La3InO6 [R3]
functional: derived from the RPA on the volume (on r²SCAN's orbitals)
density by the RPA: 6.47 g/cm³

GeIr₂O₇ [P4₂/mnm]
functional: r²SCAN+rVV10
remark: the magnetic order is undecided
largest atomic moment: 0.11 μB
magnetisation: 0.03 T
size of the spin polarisation at Fermi level: 68 %

TeSO [Pbca]
functional: r²SCAN+rVV10
formation energy: -0.46 eV per atom

Mg₄BeSi₅F₃₀ [P1]
functional: hybrid DFT (HSE06)
calculated band gap: 10.29 eV

CsCe(BO3)(CO3) [Cc]
functional: r²SCAN+rVV10
shear modulus: 27 GPa
Young's modulus: 70 GPa

CaCeMnFeO₆ [P2₁]
functional: DFT (r2SCAN)
calculated band gap: 0.00 eV

Ni₂CoS₆ [P3̄]
functional: DFT (r2SCAN)
largest atomic moment: 1.36 μB
magnetisation: 0.00 T
size of the spin polarisation at Fermi level: 0.00 %
lead of parallel spins over the best other order: -25 meV per magnetic atom

(101̄1) La₃Th₉Sb₁₃Te₃ surface [R3]
functional: r²SCAN+rVV10
remark: may be polar
surface energy: 1.03 J/m²

BeNiHfS₄ [P3m1]
functional: r²SCAN+rVV10
density: 4.89 g/cm³
energy above competing phases: 164 meV/atom
cohesive energy: 5.08 eV/atom
states at Fermi level: 0.25 per eV per atom

TiWO₄ [P2/m]
functional: r²SCAN+U
volume: 11.0 Å³ per atom

Ca₂FeGeO₆ [P2₁/c]
functional: DFT (r2SCAN)
formation energy: -2.34 eV per atom

cristobalite-type phosphorus oxynitride [I2₁2₁2₁]
functional: the RPA on formation and cohesion (on r²SCAN's orbitals)
formation energy by the RPA: -1.15 eV per atom
cohesive energy by the RPA: 4.67 eV per atom
experiment: PON (alloy, I-42d): formation enthalpy -371.7 kJ/mol (298 K, high-temperature solution calorimetry in sodium molybdate melt)

Fe₈Ti₃O₁₆ [Cc]
functional: r²SCAN+U
remark: the magnetic order is undecided
net magnetic moment: 0.00 μB per atom

La₄Cu₄O₉ [Pm]
functional: r²SCAN+U
density: 5.45 g/cm³
energy above competing phases: 54 meV/atom

V₂Sn [I4/mmm]
functional: DFT (r2SCAN)
density: 7.03 g/cm³
cohesive energy: 4.22 eV/atom
states at Fermi level: 0.349 per eV per atom

La₄Y₂O₉ [C2/m]
functional: the RPA on formation and cohesion (on r²SCAN's orbitals)
formation energy by the RPA: -3.69 eV per atom